Calculated properties

When TiZrTaSe6 (R3) is calculated with rVV10, the density of states within about 0.2 eV of the Fermi level is 0.461 states/eV per atom.
We ran optB88-vdW on a neutral native tin interstitial in ordered Sn0.3125Ge0.625Si0.0625 (P3m1) (48-atom cell, μ_i = μ_i(pure element)) (remark: doubtful: it includes the strain energy of another functional's geometry) and found that its formation energy is 1.16 eV.
We ran AM05 on a neutral Pd vacancy (site 1 of 3) in Ca2Pd4ZnSb3 (P-4m2) (30-atom cell, from the pure elements) (remark: doubtful: it includes the strain energy of another functional's geometry) and found that its formation energy is 1.14 eV.
When a two-dimensional structure of NiTe (R3m) (layer count 1) is calculated with HSE12s+SOC, the theoretical band gap is 0.00 eV.
We ran DFT (r2SCAN) on Nb2Pt2Ag3Pd5 (Cm) and found that its mean distance from Pd to its 12 nearest neighbours is 2.827 Å and its mean distance from Ag to its 12 nearest neighbours is 2.835 Å.
When Ga2Te2S3 (C2/m) is calculated with DFT (LDA) (remark: doubtful), the hole mass (harmonic mean over directions) is 0.174 m_e.
When zinc-blende BeSe is calculated with hybrid DFT (HSE06), the theoretical band gap is 3.49 eV. Measurements on it find a band gap of 4.3 eV (adamantine, 300 K).
We ran DFT (r2SCAN) on lead on the germanium site in Cs2GeSb2 (C2/c) (1 out of 6) and found that its lattice constant a is 10.88 Å, its lattice constant b is 15.48 Å, its lattice constant c is 7.311 Å, its mean distance from the doped site to its 4 nearest neighbours is 2.920 Å and its change in volume per atom is 1.799 %.
When Ga3As2N (Cmc21) is calculated with DFT (r2SCAN), the shear modulus (Hill average) is 61.20 GPa, the Young's modulus (Hill average) is 152.4 GPa, the energy of mixing from GaN and GaAs in the P63mc structure is 128.7 meV/atom, the Poisson's ratio (Hill average) is 0.245, the Vickers hardness (empirical estimate) is 9.241 GPa and the longitudinal speed of sound in a polycrystal is 5.648 km/s.
We ran r2SCAN-L on a neutral La vacancy in La2Pd4NiSb3 (P-4m2) (30-atom cell, from the pure elements) (remark: doubtful: it includes the strain energy of another functional's geometry) and found that its formation energy is 4.07 eV.
When the (101) surface of Ti4FeNi (P4/mmm) (film thickness 11.3 Å) is calculated with DFT-PBEsol, the work function is 3.31 eV.
When Mg7PbGe4 (Imm2) (pair arrangement: intermediate) is calculated with DFT (r2SCAN), the shortest distance between the two Pb atoms is 5.094 Å.
When Hf2Te3SCl4 (Cm) is calculated with rev-vdW-DF2, the formation energy is -1.28 eV per atom.
We ran SevenNet-l3i5 (machine-learned potential) on La2CuZnSi2 (P-6m2) and found that its bulk modulus is 75 GPa.
We ran PET-OMat-S+D3(BJ) (machine-learned potential) on a two-dimensional structure of CuSe2Cl (P21/c) (5-layer slab) and found that its cleavage energy is 0.38 J/m².
We ran TASK on the (110) surface of ScZrInGa (P4mm) (film thickness 6.5 Å) and found that its work function is 3.38 eV.
When the (10-10) surface of CoPtCu4 (P-3m1) (film thickness 9.0 Å) is calculated with HSE12s (remark: doubtful: it includes the strain energy of another functional's geometry), the surface energy is 1.53 J/m².
When KV2Br6 (P-31m) is calculated with SevenNet-0 (machine-learned potential), the volume is 32.6 Å³ per atom.
We ran hybrid DFT (HSE06) on RbSiH3 (P21/m) and found that its formation energy is -0.15 eV per atom.
We ran DFT (r2SCAN) on calcite LuBO3 (R-3c) and found that its lattice constant a is 4.915 Å, its lattice constant c is 16.16 Å, its density is 6.892 g/cm³, its mean distance to the nearest neighbour is 1.549 Å and its mean distance from Lu to its 6 nearest neighbours is 2.234 Å. In experiments on it, a = 4.915, c = 16.212 Å (calcite). In experiments on LuBO3 (phase not stated), the density is 6.9 g/cm³.
We ran MS0 on Ba2LaRuO6 (R-3) (remark: not the ground state) and found that its largest spin moment on one atom is 2.083 μB. When Ba2LaRuO6 (P-1) is measured, the ordered moment is 1.96 μB (powder, for Ru, neutron diffraction).
When the (100) surface of Cs2PbF2Cl2 (I4/mmm) (film thickness 9.7 Å) is calculated with DFT-PBEsol, the ionization energy is 5.36 eV.
When AgCu2Al4 (R-3m) is calculated with DFT (r2SCAN), the density of states within about 0.2 eV of the Fermi level is 0.266 states/eV per atom.
When the (010) surface of Ag2CdSiS3Se (Cm) (film thickness 15.7 Å) is calculated with MS0 (remark: doubtful: it includes the strain energy of another functional's geometry), the surface energy is 0.34 J/m².